Within DFT (PBEsol), Ga4In8NPSb10 in P3m1 is found to have a computed Eg of 0.0 eV.
A Pb dopant on a Bi site in BiSbTe3 in P2/m (with 25% lead) was studied in DFT-LDA, where its computed ε(lowest unoccupied) − ε(highest occupied) equals 0.000 eV.
the (110) Si surface (H-capped slab of thickness 7.7 Å) was studied in WC, where its E_vac − E_CBM equals 3.6 eV.
Within DFT (PBEsol), a Pt dopant on a Pd site in PdSe2 in Pa-3 (on 1 of 8 sublattice sites) is found to have a substitutional energy of 0.2 eV.
arsenopyrite-type FeSSb was studied in DFT (PBEsol), where its lattice parameter a equals 5.974 angstrom, its b lattice parameter equals 5.843 angstrom, its lattice parameter c equals 5.959 angstrom, its volumetric mass density equals 7.261 g/cc, its mean distance to the closest neighbouring atom equals 2.292 angstrom and its conventional unit cell angle β equals 112.8 deg. In the lab, it shows a = 6.049, b = 5.934, c = 6.051 Å (single crystal, single-crystal X-ray diffraction, on the paper's own axes) and a density of 6.72 g/cm³ (gudmundite).
Within PW91, the (101) As2CsFe2 surface in I4/mmm (film thickness 3.6 Å) (remark: doubtful: it includes the strain energy of another functional's geometry) is found to have a surface energy of 0.7 J m⁻².
Within r²SCAN+rVV10, LaO6Y3 in P3m1 is found to have a computed direct band gap of 4.763 eV.
A neutral Mn-site vacancy in Bi2MnTe4 in R-3m (28-atom host supercell) was studied in DFT-LDA (remark: doubtful: the moment doesn't fit the electron count, so bands are partly filled on this k-mesh), where its total magnetic moment per cell equals 13.22 Bohr magnetons and its maximum spin magnetic moment on a single atom equals 4.370 Bohr magnetons.
Within SevenNet-l3i5 (machine-learned potential), the (100) AsCaFe2P surface in I4mm (film thickness 7.7 Å) is found to have a surface energy of 1.2 J m⁻².
The (110) surface of K2Se3 in Cmc21 (12.0 Å film) was studied in DFT (PBE), where its E_vac − E_CBM equals 3.2 eV.
Within DFT (PBEsol), a S dopant on a N site (next to 2 Nb and 4 Ti) in N5NbTi4 in C2/m (on 1 of 15 sublattice sites) is found to have a DOS within ~0.4 eV of EF of 0.443 states/eV per atom.
Within DFT (PBE), HfNiO3 in R-3 is found to have a volumetric mass density of 8.222 g/cc, a mean distance to the closest neighbouring atom of 2.051 angstrom, a lattice parameter a of 5.341 angstrom and a mean interatomic distance between hafnium and its 6 nearest neighbouring atoms of 2.113 angstrom.
Within r2SCAN meta-GGA, a neutral As-site vacancy (site 5 of 5) in Al5As5InP in Cm (pure-element reservoirs, 36-atom supercell) is found to have a formation enthalpy of 3.8 eV.
the (010) As2Ga3P surface in Imm2 (film thickness 6.0 Å) was studied in DFT-LDA (remark: doubtful: it includes the strain energy of another functional's geometry), where its surface energy equals 0.9 J m⁻².
Within DFT (PBE), a (111) film of Ni3Pt (roughly 8 Å in thickness, outermost Pt sites occupied by Fe) is found to have a net magnetic moment μ of 0.9 Bohr magnetons per atom.
Within SevenNet-l3i5 (machine-learned potential), As2AuCo in P-3m1 is found to have a formation energy of -0.2 eV atom⁻¹.
the (10-10) AlIn2P3 surface in P-3m1 (film thickness 13.0 Å) was studied in DFT (PBEsol), where its mean distance to the closest neighbouring atom equals 2.521 angstrom, its distance between the top and bottom atomic planes of the slab equals 13.10 angstrom and its minimum distance between any two atoms equals 2.323 angstrom.
A neutral S-site vacancy (site 3 of 4) in GeLi4S6Si in Cm (36-atom host supercell) was studied in DFT (PBE), where its average outward displacement of the defect's nearest neighbors equals -0.064 angstrom and its greatest distance moved by any host atom equals 0.632 angstrom.
A neutral Ta vacancy in TaSnS2 in P63/mmc (32-atom cell) was studied in DFT (PBE), where its DOS within ~0.4 eV of EF equals 0.398 states/eV per atom.
Cd3MgS4 in Pm-3m was studied in PET-OMat-S (machine-learned potential), where its V/N equals 20 Å³ per atom.
Within DFT (PBE), the (11-20) Al3As2Ga2P3 surface in R3m (film thickness 7.9 Å) is found to have a surface energy of 0.7 J m⁻².
Ag2Cl6Cu3Na in P31m was studied in PBE+D4, where its computed Eg equals 0.5 eV.
The (100) surface of Ti2W3 in C2/m (6.4 Å film) was studied in DFT (PBE), where its DOS within ~0.2 eV of EF equals 1.235 states/eV per atom.
Within rev-vdW-DF2, a sheet of alpha-AgF2 in Pbca (1 layer) is found to have a formation energy of -1.1 eV atom⁻¹.
AlAsPt2Ti2 in Pmn21 was studied in DFT (PBEsol), where its lattice parameter a equals 3.851 angstrom, its b lattice parameter equals 6.379 angstrom and its lattice parameter c equals 7.517 angstrom.
Within PBE+D3(BJ), a sheet of Se2Ta in P63/mmc (5 layers thick) is found to have a mean distance to the closest neighbouring atom of 2.595 angstrom, a z_max − z_min of the atomic positions of 28.79 angstrom and an average interlayer distance d of 6.354 angstrom.
A neutral La-site vacancy in KLaO6Ti2 in P4/mmm (40-atom host supercell) was studied in DFT-LDA (remark: doubtful: the moment doesn't fit the electron count, so bands are partly filled on this k-mesh), where its total magnetic moment per cell equals 1.37 Bohr magnetons and its maximum spin magnetic moment on a single atom equals 0.085 Bohr magnetons.
A S dopant on a Ge site in GeSi in Imm2 (on 1 of 16 sublattice sites) was studied in DFT (PBEsol), where its substitutional energy equals 0.4 eV.
The (0001) surface of hcp Cu in P63/mmc (12.5 Å film) was studied in SCAN, where its DOS within ~0.2 eV of EF equals 0.320 states/eV per atom.
Al3In3Zr2 in P-4m2 was studied in DFT (PBEsol), where its DOS within ~0.4 eV of EF equals 0.487 states/eV per atom.
Within WC, a (10-10) film of Re3Co (about 9 Å thick) is found to have a DOS within ~0.2 eV of EF of 0.855 states/eV per atom.
The (11-20) surface of TaNb3Mo2 in P-3m1 (9.1 Å film) was studied in DFT (PBEsol) (remark: doubtful), where its DOS within ~0.2 eV of EF equals 0.991 states/eV per atom.